Calculated properties

Compound & Symmetry & Case & Theory & Remark & Result & expt. \\
\hline
In7GaTe3Se5 & P3m1 & neutral Te-on-In antisite (site 2 of 7), 48-atom cell & CAM-B3LYP & - & calculated maximum bandgap in the neighbourhood of the Fermi energy 2.696 eV; calculated HOMO-LUMO energy gap ΔEHL 2.696 eV; cell spin magnetic moment 1 μB; largest on-site spin moment 0.427 μB & - \\
trigonal lutetium trihydride & - & point defect V_H[0] (next to 9 H and 3 Lu), 24-atom supercell & r2SCAN & doubtful: the cell isn't fully relaxed & calculated maximum bandgap in the neighbourhood of the Fermi energy 1.058 eV; calculated HOMO-LUMO energy gap ΔEHL 0.000 eV & - \\
Zn3S2Se & #186 & point defect Cd_Zn (next to 3 S and 1 Se), sublattice concentration 1/24 & PBEsol+D3(BJ) & - & calculated maximum bandgap in the neighbourhood of the Fermi energy 1.475 eV; calculated HOMO-LUMO energy gap ΔEHL 1.475 eV & - \\
tristrontium silicate (Sr3SiO5) & #130 & point defect Ca_Sr (6-fold site), sublattice concentration 1/12 & vdW-DF3-opt1 & - & calculated maximum bandgap in the neighbourhood of the Fermi energy 4.001 eV; calculated HOMO-LUMO energy gap ΔEHL 4.001 eV & - \\
Zr3TiS8 & - & free-standing 2D crystal & MS0 & - & calculated maximum bandgap in the neighbourhood of the Fermi energy 1.267 eV; calculated HOMO-LUMO energy gap ΔEHL 1.267 eV & - \\
NaAl11N12 & P1 & close pair & HSE06 & - & calculated maximum bandgap in the neighbourhood of the Fermi energy 2.605 eV; calculated HOMO-LUMO energy gap ΔEHL 0.250 eV; largest on-site spin moment 0.546 μB & - \\
La2HfO5 & #15 & - & r2SCAN & - & calculated maximum bandgap in the neighbourhood of the Fermi energy 3.801 eV; calculated HOMO-LUMO energy gap ΔEHL 3.801 eV & - \\
Pb3SnSe2Te2 & #160 & point defect V_Te[0] (next to 6 Pb), 32-atom supercell & r2SCAN & - & calculated maximum bandgap in the neighbourhood of the Fermi energy 0.391 eV; calculated HOMO-LUMO energy gap ΔEHL 0.391 eV & - \\
BaCuSbSe3 & #2 & point defect Mg_Sb, sublattice concentration 1/6 & HSE06 & - & calculated maximum bandgap in the neighbourhood of the Fermi energy 1.374 eV; calculated HOMO-LUMO energy gap ΔEHL 0.000 eV & - \\
In3Ga3P2As4 & P3m1 & neutral In vacancy (next to 1 As and 3 P), 48-atom cell & r2SCAN & doubtful: the moment doesn't fit the electron count, so bands are partly filled on this k-mesh & calculated maximum bandgap in the neighbourhood of the Fermi energy 0.346 eV; calculated HOMO-LUMO energy gap ΔEHL 0.000 eV & - \\
CuBSSe & #9 & point defect Sb_S, sublattice concentration 1/10 & HSE06 & doubtful: a hybrid seldom loses a moment, so this one has probably kept a false state from its start & calculated maximum bandgap in the neighbourhood of the Fermi energy 1.688 eV; calculated HOMO-LUMO energy gap ΔEHL 0.000 eV; cell spin magnetic moment 0.000 μB; largest on-site spin moment 0.000 μB & - \\
MnBiS2Cl & #62 & - & sX-LDA & not the ground state & calculated maximum bandgap in the neighbourhood of the Fermi energy 2.437 eV; calculated HOMO-LUMO energy gap ΔEHL 2.437 eV; largest on-site spin moment 4.690 μB & - \\
HgZn3Te4 & #6 & point defect Bi_Te (site 1 of 4), sublattice concentration 1/16 & HSE06 & - & calculated maximum bandgap in the neighbourhood of the Fermi energy 1.231 eV; calculated HOMO-LUMO energy gap ΔEHL 0.000 eV & - \\
YAlO3 & Pnma & - & HSE06 & - & calculated maximum bandgap in the neighbourhood of the Fermi energy 7.435 eV; calculated HOMO-LUMO energy gap ΔEHL 7.435 eV & - \\
double perovskite La2CoPtO6 & - & point defect In_Co, sublattice concentration 1/4 & r2SCAN+rVV10 & - & calculated maximum bandgap in the neighbourhood of the Fermi energy 0.267 eV; calculated HOMO-LUMO energy gap ΔEHL 0.000 eV & - \\
Pb3SSe2 & #2 & point defect Pb_i[0], 24-atom supercell & TPSSh & - & calculated maximum bandgap in the neighbourhood of the Fermi energy 0.343 eV; calculated HOMO-LUMO energy gap ΔEHL 0.343 eV & - \\
Mg2Zn5S7 & #160 & point defect V_S[0] (site 3 of 7), 42-atom supercell & HSE06 & - & calculated maximum bandgap in the neighbourhood of the Fermi energy 2.589 eV; calculated HOMO-LUMO energy gap ΔEHL 2.589 eV & - \\
Mg2HgS3 & #43 & point defect Ga_Hg, sublattice concentration 1/4 & r2SCAN & - & calculated maximum bandgap in the neighbourhood of the Fermi energy 2.019 eV; calculated HOMO-LUMO energy gap ΔEHL 0.000 eV & - \\
HgGeF6 & #148 & point defect S_F, sublattice concentration 1/24 & HSE06 & - & calculated maximum bandgap in the neighbourhood of the Fermi energy 2.751 eV; calculated HOMO-LUMO energy gap ΔEHL 2.751 eV; cell spin magnetic moment 1 μB; largest on-site spin moment 0.689 μB & - \\
Sn2Si3C2Ge3 & #5 & - & HISS+SOC & - & calculated maximum bandgap in the neighbourhood of the Fermi energy 0.780 eV; calculated HOMO-LUMO energy gap ΔEHL 0.780 eV & - \\
In3Ga5Se6S2 & #6 & point defect In_Ga[0] (site 2 of 5), 32-atom supercell & DD-RSH-CAM & - & calculated maximum bandgap in the neighbourhood of the Fermi energy 1.882 eV; calculated HOMO-LUMO energy gap ΔEHL 1.882 eV & - \\
MgCd5S2Te4 & #1 & point defect In_Cd (site 4 of 5), sublattice concentration 1/10 & HSE06 & - & calculated maximum bandgap in the neighbourhood of the Fermi energy 0.791 eV; calculated HOMO-LUMO energy gap ΔEHL 0.000 eV & - \\
InGa6As7 & I-4m2 & Sb substituting for As (site 4 of 4), 1 in 35 & HSE06 & - & calculated maximum bandgap in the neighbourhood of the Fermi energy 1.022 eV; calculated HOMO-LUMO energy gap ΔEHL 1.022 eV & - \\
PbSnS2 & #2 & point defect S_Sn[0], 32-atom supercell & sX-LDA & doubtful: the cells may differ in a second way, such as a distortion that only some of them made, so their differences needn't come from the stated change & calculated maximum bandgap in the neighbourhood of the Fermi energy 0.326 eV; calculated HOMO-LUMO energy gap ΔEHL 0.326 eV & undoped PbSnS2 (Pnma): optical gap = 1.05 eV \\
ScAgZrSe4 & #74 & - & rev-vdW-DF2 & - & calculated maximum bandgap in the neighbourhood of the Fermi energy 0.202 eV; calculated HOMO-LUMO energy gap ΔEHL 0.202 eV & - \\
ZrSn3Se8 & #10 & - & HSE06+D3(BJ) & - & calculated maximum bandgap in the neighbourhood of the Fermi energy 0.736 eV; calculated HOMO-LUMO energy gap ΔEHL 0.736 eV & - \\
Pb7STe6 & P-1 & neutral Pb vacancy (site 1 of 4), 28-atom cell & r2SCAN+rVV10 & - & calculated maximum bandgap in the neighbourhood of the Fermi energy 0.942 eV; calculated HOMO-LUMO energy gap ΔEHL 0.000 eV & - \\
Hf2S3Te & - & point defect Sb_Te in a sheet, sublattice concentration 1/6 & r2SCAN+SOC & - & calculated maximum bandgap in the neighbourhood of the Fermi energy 0.400 eV; calculated HOMO-LUMO energy gap ΔEHL 0.000 eV & - \\
Mn2GeI6 & - & point defect V_Mn[0] in a sheet, 36-atom supercell & r2SCAN+rVV10 & not the ground state & calculated maximum bandgap in the neighbourhood of the Fermi energy 2.406 eV; calculated HOMO-LUMO energy gap ΔEHL 0.000 eV & - \\
Mg2CdZnTe4 & #121 & point defect Sb_Cd, sublattice concentration 1/4 & HSE06 & doubtful: the k-mesh, or the interpolation on it, may be too coarse & calculated maximum bandgap in the neighbourhood of the Fermi energy 0.666 eV & - \\
ZrRuI6 & #157 & point defect Ru_i[0], 24-atom supercell & r2SCAN & - & calculated maximum bandgap in the neighbourhood of the Fermi energy 0.626 eV; calculated HOMO-LUMO energy gap ΔEHL 0.626 eV & - \\
beta-lithium orthotantalate & - & point defect Sn_Ta, sublattice concentration 1/4 & HSE03 & - & calculated maximum bandgap in the neighbourhood of the Fermi energy 4.662 eV; calculated HOMO-LUMO energy gap ΔEHL 0.428 eV; cell spin magnetic moment 1 μB; largest on-site spin moment 0.462 μB & undoped Li3TaO4 (C2/c): smallest direct gap = 4.85 eV (diffuse reflectance) \\